DFT results

crystal	space group	system	expt.	functional	remark	computed E<sub>g</sub> [eV]
barium titanium oxide	Amm2	(010) biaxial strain, ε = +0.75%	unstrained BaTiO3 (perovskite, P4mm): band gap = 3.3 eV (approximate)	HSE06	-	3.5
GeSb<sub>2</sub>Se<sub>4</sub>	I-4m2	at 4 GPa	-	optB86b-vdW	doubtful: so small a gap may close between the k-points	0.0
Cd4Se3S	Pm-3m	+2% biaxial strain in the (001) plane, other dimensions held	-	WC	-	0.0
CdI2-type hafnium(IV) sulfide	-	(0001) biaxial strain, ε = +0.8%	unstrained HfS2 (P-3m1): band gap = 1.96 eV	GW (G0W0 from LDA)	-	1.9
LaScSi<sub>2</sub>O<sub>7</sub>	C2	at 16 GPa	-	PBE0	-	7.7
K<sub>2</sub>TaAsO<sub>6</sub>	Fm-3m	-	-	r²SCAN	-	2.7
ordered Ta<sub>0.5</sub>Nb<sub>0.5</sub>VSi<sub>2</sub>	Pmmm	at 4 GPa	-	PBE	-	0.0
zinc-blende gallium monoarsenide	-	-4.5% axial strain in the [111] direction	unstrained GaAs (F-43m): band gap = 1.4 eV (300 K)	HSE06@PBE	doubtful: the step to a band edge, which was taken from another method's bands, may not hold here	0.4
MgLa<sub>4</sub>P<sub>4</sub>O	P-43m	-	-	r2SCAN+rVV10	-	0.5
Al<sub>2</sub>GeO<sub>5</sub>	Pnma	-	-	HSE06	-	5.7
SrZnPF	P4/nmm	-	-	GW (G0W0 from PBE)	-	1.7
Cs2GeF6	Fm-3m	-	-	LAK	-	6.9
NbTi<sub>2</sub>O<sub>6</sub>	C222	-	-	PBEsol	-	0.0
BeZn<sub>3</sub>Te<sub>4</sub>	P3m1	under +5.4% shear between [1-100] and [0001]	-	HSE06	-	2.5
Al4NPAs2	P-42m	at 2 GPa	-	PBEsol	-	0.0
MgTi<sub>11</sub>Si<sub>8</sub>	P4/m	(001) biaxial strain, ε = +1.6%	-	WC	-	0.0
ordered Ge<sub>0.5</sub>Sn<sub>0.5</sub>S<sub>0.5</sub>Se<sub>0.5</sub>	R3m	-	-	GW (G0W0 from PBEsol)	doubtful: the gap is so narrow that the bands may be crossed or inverted	0.1
silicon(IV) oxide	Cc	-	SiO2 (hexagonal, P3121): band gap = 8.9 eV (direct)	HSE06@PBE	-	7.4
SnNiPF	P4/mmm	at 4 GPa	-	PBE	-	0.0
ordered Cd<sub>0.25</sub>Zn<sub>0.75</sub>S	P-43m	-	Cd0.25Zn0.75S (alloy, P63mc): band gap = 3.2 eV (film, optical absorption)	mBJ	-	3.4
ordered ReS1.5Se0.5	P-6m2, #187	-	-	rev-vdW-DF2	-	0.0
PbIn2ZrO6	R32	-	-	HSE06@PBE	-	3.3
ordered Ge<sub>0.125</sub>Si<sub>0.875</sub>	P-43m	-	-	GW (G0W0 from PBE)	-	0.9
Pd<sub>3</sub>NiGe<sub>4</sub>	Pm	at 10 GPa	-	WC	-	0.0
MoSSe	P-6m2	-	MoSSe (P3m1): band gap = 1.96 eV (film, 1 layer, 13 K, scanning tunnelling spectroscopy)	HSE06@PBE	-	1.2
GeTiO<sub>4</sub>	F-43m	at the lattice parameters of GeSiO<sub>4</sub>	-	HSE06	-	7.0
Hf<sub>4</sub>NbN<sub>5</sub>	I4/mmm	-	-	LDA	-	0.0
ordered BaHf<sub>0.75</sub>Zr<sub>0.25</sub>S<sub>3</sub>	P-1	-2% axial strain in the [001] direction	-	HSE06@PBE	-	2.2
ordered CdSe<sub>0.5</sub>S<sub>0.5</sub>	P-4m2	biaxially strained by +1.5% in the (001) plane, cell otherwise fixed	-	HSEsol	-	1.5
In<sub>2</sub>AlAsSb<sub>2</sub>	Imm2	(100) biaxial strain, ε = +3.6%	-	r²SCAN	-	0.0
Hf3SnO8	Amm2	-	-	HSEsol	-	4.5
WSe3	P4/nmm	-	-	HSE03	-	0.0